Computed values

V6AlGe in Pm-3 was studied in r²SCAN, where its formation energy from the elements equals -0.28 eV/atom.

Within r²SCAN, GaVO4 in Cmcm (no spin) is found to have a density of 4.46 g/cc and an atomisation energy per atom of 5.48 eV/atom.

MnFeB3 in Cmcm was studied in r²SCAN, where its net magnetic moment μ equals 1.06 μ_B/atom.

Within r2SCAN+rVV10, Nb<sub>3</sub>Co<sub>4</sub>B<sub>7</sub> in Cmcm, No. 63 is found to have a formation energy from the elements of -0.58 eV/atom.

Zn2As2O7 in C2/c was studied in HSE, where its net magnetic moment μ equals 0.00 μ_B/atom.

SrSc<sub>2</sub>F<sub>8</sub> in I-42m, No. 121 was studied in HSE, where its calculated minimum direct band gap equals 9.15 eV.

CoNiSi<sub>4</sub> in P4/mmm, No. 123 was studied in r²SCAN, where its density equals 5.03 g/cc, its E<sub>compound</sub> − E<sub>competing</sub> phases equals -27 meV/atom, its atomisation energy per atom equals 5.10 eV/atom and its density of states at the Fermi level equals 0.17 per eV per atom.

Within r²SCAN, Heusler Pd<sub>2</sub>MnAl in Fm-3m, No. 225 is found to have a volume of 14.5 Å³/atom.

Within HSE06 fit to orders, defect chalcopyrite MnGa<sub>2</sub>Se<sub>4</sub> (transition: Néel) is found to have a Weiss temperature θ from exchange constants fitted to HSE06 spin-configuration energies of -24 K. When it is measured, the Curie-Weiss temperature is -23 K (give or take 2, by magnetic susceptibility, on a powder).

Within HSE, BaW<sub>2</sub>O<sub>6</sub> in C2/m, No. 12 is found to have a calculated band gap of 2.49 eV.

Within HSE, SrLa2Al2O7 in Cmmm is found to have a net magnetic moment μ of 0.00 μ_B/atom.

the Fe<sub>3</sub>GaAl<sub>2</sub>(103) surface in Pmmm, No. 47 was studied in r²SCAN, where its electron work function equals 4.45 eV.